According to HSE06@PBE, an isolated sheet of PbSnO₂ in P4/nmm (2 layers) has a calculated E_g^dir of 3.082 eV.
According to SCAN, SiSn in P-6m2 has a calculated E_g^dir of 0.384 eV.
At the DFT (LDA) level, Si₃GeSn₂ in Imm2 (remark: doubtful: the gap is so narrow that the bands may be crossed or inverted) shows a calculated E_g^dir of 0.167 eV.
According to DFT (LDA), Cs₂Ga₂Br₃Cl₃ in Fmm2 has a calculated E_g^dir of 1.538 eV.
At the HSE06@PBE level, an isolated sheet of Bi₂SeTe₂ in R3m (1 layer) shows a calculated E_g^dir of 1.849 eV. In the lab, bulk Bi2SeTe2 (R-3m) shows a band gap of 0.3 eV.
According to HSE06@PBE, the (001) surface of MgC₂ in I4/mmm (8.4 Å film) has a calculated E_g^dir of 4.059 eV.
According to HSE06@PBE, Ga₂AlAs₃ in Imm2 has a calculated E_g^dir of 1.317 eV.
According to PBE0@PBE, the (110) surface of MgO in Fm-3m (10.4 Å film) has a calculated E_g^dir of 4.448 eV. In the lab, bulk MgO (Fm-3m) shows a band gap of 7.8 eV.
At the DFT-HSE06 level, GeBi₂Te₄ in R3̄m shows a calculated E_g^dir of 0.875 eV. In the lab, it shows a band gap of 0.18 eV.
According to HSE06@PBE, wolframite InTaO₄ in P2/c has a calculated E_g^dir of 5.664 eV.
At the DFT (LDA) level, an isolated sheet of alpha-SnS (1 layer) (remark: doubtful) shows a calculated E_g^dir of 1.481 eV. Experimentally, bulk SnS (Pnma) has a smallest direct gap of 1.23 eV (20 K, photoreflectance).
At the PBE+D3(BJ) level, Bi₂O₂S in I4/mmm shows a calculated E_g^dir of 1.619 eV.
According to DFT (LDA), B1 CsF has a calculated E_g^dir of 5.483 eV.
At the DFT-HSE06 level, the (001) surface of rock-salt PbTe in Fm3̄m (19.3 Å film) shows a calculated E_g^dir of 1.413 eV. In experiments on bulk PbTe (rocksalt, Fm-3m), the smallest direct gap is 0.32 eV (300 K).
At the HSE06@PBE level, an isolated sheet of SnGeSSe₃ in Cm (4 layers) shows a calculated E_g^dir of 0.817 eV.
According to HSE06@PBE, an isolated sheet of PdPtSe₂S₂ in P1̄ (2 layers) has a calculated E_g^dir of 2.046 eV.
At the DFT-PBE level, the (001) surface of rock-salt YN in Fm3̄m (4.9 Å film) shows a calculated E_g^dir of 0.608 eV. As measured, bulk YN (Fm-3m) has a smallest direct gap of 1.45 eV (powder, optical absorption edge).
At the DFT (LDA) level, the (001) surface of Sc₂InN₃ in Immm (19.2 Å film) shows a calculated E_g^dir of 0.417 eV.
According to PBE0@PBE, an isolated sheet of 2H-WTe₂ in P6₃/mmc (2 layers) has a calculated E_g^dir of 2.256 eV.
According to HSE06+D3(BJ), the (110) surface of chalcopyrite CuGaSe₂ (10.0 Å film) has a calculated E_g^dir of 1.905 eV. Experimentally, bulk CuGaSe2 (chalcopyrite, I-42d) has a band gap of 1.68 eV.
At the PBE0@PBE level, the (001) surface of alpha-PbO2-type GeO2 in Pbcn (9.7 Å film) shows a calculated E_g^dir of 4.740 eV. When bulk GeO2 (rutile, P42/mnm) is measured, the band gap is 4.68 eV.
According to HSE06@PBE, an isolated sheet of HfSn₂S₅Se in Cm (2 layers) has a calculated E_g^dir of 1.712 eV.
At the WC level, the (110) surface of tiemannite (HgSe) (6.6 Å film) shows a calculated E_g^dir of 0.972 eV. In the lab, bulk HgSe (F-43m) shows a band gap of 0.0 eV (zero-gap material).
According to HSE06@PBE, the (001) surface of orthorhombic BaCl2 in Pnma (4.7 Å film) has a calculated E_g^dir of 7.203 eV.